First-principles data

With PET-OMat-S (machine-learned potential), we obtain for MnFePt6 [P4/mmm] a polycrystalline shear modulus in the Voigt-Reuss-Hill approximation of 77.68 GPa, an isotropic Young's modulus in the Voigt–Reuss–Hill (VRH) scheme of 205.6 GPa, a c11 of 263.6 GPa, a c12 of 160.4 GPa, a c13 of 159.5 GPa and a c33 of 262.3 GPa. Calculations on trigonal AsBiTe2 [P3m1] with PBE+D3(BJ) (remark: doubtful) yield a polycrystalline shear modulus in the Voigt-Reuss-Hill approximation of 30.12 GPa, an isotropic Young's modulus in the Voigt–Reuss–Hill (VRH) scheme of 74.51 GPa, a c11 of 91.42 GPa, a c12 of 22.36 GPa, a c13 of 33.73 GPa and a c33 of 64.66 GPa. With SevenNet-l3i5 (machine-learned potential), we obtain for tetragonal barium titanium antimonide (BaTiSb2) [I4/mmm] a polycrystalline shear modulus in the Voigt-Reuss-Hill approximation of 16.29 GPa, an isotropic Young's modulus in the Voigt–Reuss–Hill (VRH) scheme of 43.00 GPa, a c11 of 61.54 GPa, a c12 of 30.17 GPa, a c13 of 29.29 GPa and a c33 of 57.70 GPa. Calculations on AlP [Pa-3] with MACE-MPA-0 (machine-learned potential) yield a polycrystalline shear modulus in the Voigt-Reuss-Hill approximation of 40.91 GPa, an isotropic Young's modulus in the Voigt–Reuss–Hill (VRH) scheme of 105.4 GPa, a c11 of 137.5 GPa, a c12 of 55.96 GPa, a c44 of 41.01 GPa and a ν_H of 0.289. With MACE-MPA-0 (machine-learned potential), we obtain for orthorhombic Cl2CoF2Fe [Cmmm] a polycrystalline shear modulus in the Voigt-Reuss-Hill approximation of 29.55 GPa and an isotropic Young's modulus in the Voigt–Reuss–Hill (VRH) scheme of 77.05 GPa. With PET-OMAD-S (machine-learned potential), we obtain for monoclinic Pb6SSe2Te3 [C2] a polycrystalline shear modulus in the Voigt-Reuss-Hill approximation of 20.19 GPa and an isotropic Young's modulus in the Voigt–Reuss–Hill (VRH) scheme of 52.63 GPa. With DFT-r2SCAN, we obtain for Ga5AlAs6 [P3m1] a polycrystalline shear modulus in the Voigt-Reuss-Hill approximation of 47.41 GPa, an isotropic Young's modulus in the Voigt–Reuss–Hill (VRH) scheme of 117.1 GPa, a c11 of 144.6 GPa, a c12 of 42.98 GPa and a c13 of 32.99 GPa. With MACE-MPA-0 (machine-learned potential), we obtain for Cd4Zn4S3Te5 [P3m1] a polycrystalline shear modulus in the Voigt-Reuss-Hill approximation of 13.04 GPa, an isotropic Young's modulus in the Voigt–Reuss–Hill (VRH) scheme of 35.42 GPa, a c11 of 55.76 GPa, a c12 of 36.21 GPa, a c13 of 27.24 GPa and a c33 of 82.37 GPa. Calculations on trigonal AsGaIn2Sb2 [P3m1] with PET-OMat-S (machine-learned potential) yield a polycrystalline shear modulus in the Voigt-Reuss-Hill approximation of 21.28 GPa, an isotropic Young's modulus in the Voigt–Reuss–Hill (VRH) scheme of 54.41 GPa, a c11 of 72.78 GPa, a c12 of 27.28 GPa, a c13 of 22.02 GPa and a c33 of 80.13 GPa. With PET-OMat-S (machine-learned potential), we obtain for Li2GaAlGe2 [F-43m] a polycrystalline shear modulus in the Voigt-Reuss-Hill approximation of 47.56 GPa, an isotropic Young's modulus in the Voigt–Reuss–Hill (VRH) scheme of 113.1 GPa, a highest Γ-point phonon frequency of the simulation cell of 368.9 cm-1, an energy relative to the R3m ordering of 0.021 meV atom⁻¹, a ν_H of 0.189 and a longitudinal sound speed in the polycrystalline material of 5.654 km/s. Calculations on tetragonal indium aluminum phosphide (In2AlP3) [I-4m2] with DFT-PBEsol yield a polycrystalline shear modulus in the Voigt-Reuss-Hill approximation of 36.01 GPa, an isotropic Young's modulus in the Voigt–Reuss–Hill (VRH) scheme of 92.80 GPa, a c11 of 129.9 GPa, a c12 of 33.72 GPa and a c13 of 57.20 GPa. With PET-OMat-S (machine-learned potential), we obtain for monoclinic Ag3Ni3Sn2 intermetallic [Pm] a polycrystalline shear modulus in the Voigt-Reuss-Hill approximation of 21.72 GPa and an isotropic Young's modulus in the Voigt–Reuss–Hill (VRH) scheme of 60.82 GPa. With MACE-MPA-0 (machine-learned potential), we obtain for cadmium thiogallate (CdGa2S4) a polycrystalline shear modulus in the Voigt-Reuss-Hill approximation of 22.56 GPa, an isotropic Young's modulus in the Voigt–Reuss–Hill (VRH) scheme of 56.85 GPa, a c11 of 60.83 GPa, a c12 of 24.62 GPa, a c13 of 32.45 GPa and a c33 of 55.05 GPa. Calculations on rhombohedral molybdenum cobalt nickel silicide (MoCo2NiSi8) [R3m] with SevenNet-l3i5 (machine-learned potential) yield a polycrystalline shear modulus in the Voigt-Reuss-Hill approximation of 30.51 GPa, an isotropic Young's modulus in the Voigt–Reuss–Hill (VRH) scheme of 86.25 GPa, a c11 of 195.5 GPa, a c12 of 153.9 GPa, a c13 of 140.2 GPa and a c33 of 239.2 GPa. Calculations on trigonal zirconium molybdenum nitride (ZrMoN2) [P-3m1] with PET-OMat-S (machine-learned potential) yield a polycrystalline shear modulus in the Voigt-Reuss-Hill approximation of 147.7 GPa, an isotropic Young's modulus in the Voigt–Reuss–Hill (VRH) scheme of 372.2 GPa, a c11 of 392.2 GPa, a c12 of 117.8 GPa, a c13 of 214.2 GPa and a c33 of 514.9 GPa. Calculations on orthorhombic tantalum niobium phosphide (TaNb2P3) [Cmmm] with MACE-MPA-0 (machine-learned potential) yield a polycrystalline shear modulus in the Voigt-Reuss-Hill approximation of 91.04 GPa and an isotropic Young's modulus in the Voigt–Reuss–Hill (VRH) scheme of 237.8 GPa. Calculations on Pt with PET-OMat-S (machine-learned potential) yield a polycrystalline shear modulus in the Voigt-Reuss-Hill approximation of 46.08 GPa, an isotropic Young's modulus in the Voigt–Reuss–Hill (VRH) scheme of 130.3 GPa, a c11 of 277.2 GPa, a c12 of 237.2 GPa, a c44 of 79.71 GPa and a ν_H of 0.413. Measurements on it find a shear modulus of 61 GPa (polycrystal, 291 K, pure, cast), a Young's modulus of 167 GPa (293 K), a C11 of 347 GPa (fcc), a C12 of 250.7 GPa (fcc, 298 K), a C44 of 76.5 GPa (single crystal, 300 K) and a Poisson's ratio of 0.38 (fcc, commercial purity). With optB88-vdW, we obtain for monoclinic InSe a polycrystalline shear modulus in the Voigt-Reuss-Hill approximation of 15.55 GPa, an isotropic Young's modulus in the Voigt–Reuss–Hill (VRH) scheme of 39.02 GPa, an energy difference ΔE with respect to the P63/mmc phase of 10.10 meV atom⁻¹ and a ν_H of 0.255. With PBE+D3, we obtain for rhombohedral ordered In0.5Ga0.5Se [R3m] a polycrystalline shear modulus in the Voigt-Reuss-Hill approximation of 17.73 GPa, an isotropic Young's modulus in the Voigt–Reuss–Hill (VRH) scheme of 44.40 GPa, a c11 of 74.98 GPa, a c12 of 21.33 GPa and a c13 of 12.49 GPa. Calculations on trigonal tantalum tungsten chromium phosphide (TaWCrP3) [P3m1] with MACE-MPA-0 (machine-learned potential) yield a polycrystalline shear modulus in the Voigt-Reuss-Hill approximation of 105.5 GPa, an isotropic Young's modulus in the Voigt–Reuss–Hill (VRH) scheme of 269.8 GPa, a c11 of 305.8 GPa, a c12 of 143.6 GPa, a c13 of 147.2 GPa and a c33 of 344.9 GPa. With DFT (LDA), we obtain for GaBP2 [R3m] a polycrystalline shear modulus in the Voigt-Reuss-Hill approximation of 83.54 GPa, an isotropic Young's modulus in the Voigt–Reuss–Hill (VRH) scheme of 202.1 GPa, a c11 of 219.5 GPa, a c12 of 53.83 GPa and a c13 of 52.78 GPa. With PET-OMat-S (machine-learned potential), we obtain for tetragonal GeSiV [I4mm] a polycrystalline shear modulus in the Voigt-Reuss-Hill approximation of 102.2 GPa, an isotropic Young's modulus in the Voigt–Reuss–Hill (VRH) scheme of 249.8 GPa, a c11 of 221.7 GPa, a c12 of 151.3 GPa, a c13 of 85.21 GPa and a c33 of 264.1 GPa. Calculations on CuAlSb2P2 [C2] with MACE-MPA-0 (machine-learned potential) yield a polycrystalline shear modulus in the Voigt-Reuss-Hill approximation of 20.60 GPa, an isotropic Young's modulus in the Voigt–Reuss–Hill (VRH) scheme of 53.07 GPa, a ν_H of 0.288, a longitudinal sound speed in the polycrystalline material of 3.698 km/s, an isotropic aggregate V_S of 2.018 km/s and a Debye characteristic temperature from elastic data of 240.4 K. With EAM (force field), we obtain for Fe2Co3Pt3 [P-4m2] a polycrystalline shear modulus in the Voigt-Reuss-Hill approximation of 54.32 GPa, an isotropic Young's modulus in the Voigt–Reuss–Hill (VRH) scheme of 149.6 GPa, a c11 of 242.4 GPa, a c12 of 185.0 GPa, a c13 of 184.9 GPa and a c33 of 229.4 GPa. Calculations on Cu2GaAlO4 [P-3m1] with DFT-PBEsol yield a polycrystalline shear modulus in the Voigt-Reuss-Hill approximation of 70.59 GPa, an isotropic Young's modulus in the Voigt–Reuss–Hill (VRH) scheme of 186.6 GPa, a c11 of 268.0 GPa, a c12 of 83.18 GPa and a c13 of 102.5 GPa. Calculations on cubic O3SrTi with PBEsol+U yield a polycrystalline shear modulus in the Voigt-Reuss-Hill approximation of 117.7 GPa, an isotropic Young's modulus in the Voigt–Reuss–Hill (VRH) scheme of 290.7 GPa, a c11 of 347.2 GPa, a c12 of 100.9 GPa and a c44 of 114.2 GPa. Measurements on it find a shear modulus of 116.78 GPa (perovskite, cubic, 298 K, Hill average of single-crystal constants, ultrasonic pulse), a Young's modulus of 285 GPa, a C11 of 315.6 GPa (cubic, single crystal, 298 K), a C12 of 103 GPa (cubic perovskite, 298 K) and a C44 of 121.5 GPa (cubic, single crystal, 298 K, adiabatic). With DFT-PBE, we obtain for wurtzite AlSb [P63mc] a polycrystalline shear modulus in the Voigt-Reuss-Hill approximation of 28.18 GPa, an isotropic Young's modulus in the Voigt–Reuss–Hill (VRH) scheme of 71.04 GPa, a c11 of 90.90 GPa, a c12 of 33.13 GPa and a c13 of 23.16 GPa. In the lab, AlSb (F-43m) shows a shear modulus of 32.5 GPa (isotropic average) and a Young's modulus of 83 GPa (polycrystal, 298 K). With SevenNet-l3i5 (machine-learned potential), we obtain for orthorhombic copper aluminum silicide (Cu6AlSi) [Pmm2] a polycrystalline shear modulus in the Voigt-Reuss-Hill approximation of 32.74 GPa and an isotropic Young's modulus in the Voigt–Reuss–Hill (VRH) scheme of 91.17 GPa. With SevenNet-0 (machine-learned potential), we obtain for tetragonal MnCoNi6 intermetallic [P4/mmm] a polycrystalline shear modulus in the Voigt-Reuss-Hill approximation of 64.56 GPa, an isotropic Young's modulus in the Voigt–Reuss–Hill (VRH) scheme of 173.4 GPa, a c11 of 245.7 GPa, a c12 of 149.5 GPa, a c13 of 156.4 GPa and a c33 of 237.2 GPa. With DFT-PBEsol, we obtain for zinc-blende GaP [F-43m] a polycrystalline shear modulus in the Voigt-Reuss-Hill approximation of 52.69 GPa, an isotropic Young's modulus in the Voigt–Reuss–Hill (VRH) scheme of 130.9 GPa, a c11 of 134.1 GPa, a c12 of 59.85 GPa and a c44 of 66.66 GPa. Experiment gives it a shear modulus of 56.5 GPa, a Young's modulus of 140 GPa, a C11 of 141.2 GPa (zincblende, single crystal, 300 K, n-type, 1-8e16 cm-3), a C12 of 62 GPa (zincblende, 300 K) and a C44 of 70 GPa. Calculations on tetragonal indium gallium nitride (In2GaN3) [I4/mmm] with DFT-PBEsol yield a polycrystalline shear modulus in the Voigt-Reuss-Hill approximation of 109.1 GPa, an isotropic Young's modulus in the Voigt–Reuss–Hill (VRH) scheme of 273.2 GPa, a c11 of 350.6 GPa, a c12 of 74.53 GPa and a c13 of 129.2 GPa. Calculations on tetragonal barium tin titanium oxide (BaSnTi2O6) [I4mm] with MACE-MPA-0+D3(BJ) (machine-learned potential) (remark: doubtful: it relaxed to a cell whose proportions differ from the given one's by over 8%) yield a polycrystalline shear modulus in the Voigt-Reuss-Hill approximation of 32.28 GPa, an isotropic Young's modulus in the Voigt–Reuss–Hill (VRH) scheme of 80.31 GPa, a c11 of 237.0 GPa, a c12 of 48.21 GPa, a c13 of 49.47 GPa and a c33 of 25.11 GPa.